beta-Ti3Au (space group Pm-3n) by PET-OMat-S (machine-learned potential) -> volume per atom 17 Å^3/atom [experimental value: volume 16.54 Å³/atom (diffraction)]
Al2Mg2InScO8 (space group Pm), pressure: 3 GPa by PBE -> lattice parameter along the a axis 5.676 angstrom, b-axis lattice constant 3.269 angstrom, lattice parameter c 8.587 angstrom, ρ 4.175 g/cm³, average nearest-neighbour interatomic distance 1.941 angstrom, average distance from the Mg site to its 4 nearest neighbors 1.966 angstrom
GaInN2 (space group P3m1), under uniaxial strain of +2% in the [11-20] direction by MACE-MPA-0 (machine-learned potential) -> volume per atom 14 Å^3/atom
V2Ti2HfN5 (space group R3m) by GFN1-xTB (tight binding) (remark: doubtful: it relaxed to a cell whose proportions differ from the given one's by over 8%) -> volume per atom 9 Å^3/atom
Co6MoNb (space group P-6m2) by r2SCAN -> lattice parameter along the a axis 5.085 angstrom, lattice parameter c 4.074 angstrom, ρ 9.874 g/cm³, average nearest-neighbour interatomic distance 2.458 angstrom
CoW4P (space group P4/mcc) by MACE-MPA-0 (machine-learned potential) -> incompressibility 276 GPa
ZrHf3O8 (space group P-42m), under uniaxial strain of +1% in the [001] direction by PBE -> mean strain normal to the load axis -0.094 %
Pd5La (space group P6/mmm), -1.5% biaxial strain parallel to (0001) by r2SCAN -> average DOS within approximately ±0.2 eV of the Fermi level 0.735 states/eV per atom, energy relative to the unstrained structure 6.264 meV atom⁻¹, average in-plane stress (tensile positive) -3.874 GPa
RbBH8O7 (space group P-1) by HSE06@PBE -> computed electronic band gap 6.2 eV
TiSiC2 (space group P3m1) by PET-OMat-S+D3(BJ) (machine-learned potential) (remark: without LO-TO splitting) -> highest phonon wavenumber at q = 0 (without LO–TO splitting) 831 cm-1
Ga5NP3As (space group Imm2) by r2SCAN -> incompressibility 96 GPa
NbTaTiC3 (space group I4mm) by PBEsol -> average DOS within approximately ±0.2 eV of the Fermi level 0.334 states/eV per atom
ZrGeO4 (space group Cmmm) by SevenNet-l3i5+D3(BJ) (machine-learned potential) -> volume per atom 11 Å^3/atom [experimental value: ZrGeO4 (I41/a): volume 10.41 Å³/atom (diffraction)]
GeSi2 (space group C2/c) by PBEsol (remark: doubtful) -> average electron effective mass 0.29 m_0
Ta2LiKO6 (space group R3), uniaxial ε_[0001] = +3%, ε⊥ = 0 by HSE06@PBE -> computed electronic band gap 4.5 eV
NbTaB2 (space group P4/mmm) by SCAN -> computed electronic band gap 0.0 eV
ZnSr2TeO6 (space group C2/m) by PBE+D3 -> average electron effective mass 0.38 m_0
low clinoenstatite MgSiO3 by PET-OMAD-S (machine-learned potential) -> volume per atom 10 Å^3/atom [experimental value: volume 10.46 Å³/atom (diffraction)]
MoW2NbS8 (space group P3m1) by LDA (remark: doubtful: it includes the strain energy of another functional's geometry) -> formation enthalpy -1.1 eV per atom
Ni2Pt5CoFe2 (space group P4mm) by PET-OMat-S (machine-learned potential) -> Hill shear modulus 86.96 GPa, Hill-averaged Young's modulus 219.0 GPa, single-crystal elastic constant C11 309.0 GPa, single-crystal elastic constant C12 43.19 GPa, single-crystal elastic constant C13 108.9 GPa, single-crystal elastic constant C33 225.2 GPa
AlN (space group Fm-3m), -3% biaxial strain parallel to (110) by r2SCAN -> volume per atom 8 Å^3/atom [experimental value: unstrained AlN (P63mc): volume 10.43 Å³/atom (diffraction)]
cubic TiPbO3 (space group Pm-3m) by LDA -> Voigt-Reuss-Hill Poisson ratio ν_VRH 0.281, longitudinal acoustic velocity (polycrystalline average) 6.351 km s⁻¹, polycrystalline transverse sound velocity 3.505 km s⁻¹, elastic Debye temperature θD 511.3 K [experimental value: TiPbO3 (perovskite, P4mm): Poisson's ratio 0.2 (ceramic, approximate); TiPbO3 (P4mm): Debye temperature 337 K (polycrystal, calorimetric, specific heat)]
CdHgSeTe (space group P3m1) by PBEsol (remark: doubtful) -> single-crystal elastic constant C44 11.35 GPa, Voigt-Reuss-Hill Poisson ratio ν_VRH 0.373, longitudinal acoustic velocity (polycrystalline average) 3.026 km s⁻¹, polycrystalline transverse sound velocity 1.363 km s⁻¹, elastic Debye temperature θD 145.0 K
PbHgTi4C2 (space group P-6m2), +1% biaxial strain parallel to (11-20) by MACE-MPA-0 (machine-learned potential) -> volume per atom 16 Å^3/atom
RuCaO3 (space group Imma) by MACE-MPA-0 (machine-learned potential) -> incompressibility 164 GPa
Hg2Sb2Te5 (space group P-3m1), P-3m1 ordered phase, 29% dissimilar pairs by PBEsol -> average DOS within approximately ±0.4 eV of the Fermi level 0.337 states/eV per atom
NbPCl (space group P-6m2), pressure: 1.5 GPa by vdW-DF-C09 -> average DOS within approximately ±0.4 eV of the Fermi level 0.634 states/eV per atom
Te4Se5 (space group P1), -0.75% biaxial strain parallel to (100) by PBEsol -> largest Te–ligand distance in the first coordination shell 3.264 angstrom, ε⊥ (normal to the (100) plane) 0.802 %
anti-Ruddlesden-Popper Ca4Sb2O, -2% biaxial strain parallel to (001) by PBEsol -> ε⊥ (normal to the (001) plane) 1.228 %
orthorhombic tridymite (SiO2) (space group C2221), uniaxial ε_[010] = +2%, ε⊥ = 0 by PBE+D3 -> average electron effective mass 0.56 m_0 [experimental value: SiO2 (amorphous): electron mass 0.5 m_e (film, tunnelling effective mass, thermally grown thin oxide, Fowler-Nordheim tunnelling)]
SnSi5C4Ge2 (space group P3m1) by PBEsol -> formation enthalpy 0.3 eV per atom
ScSbGe2Te2 (space group P4mm) by r2SCAN -> computed electronic band gap 0.0 eV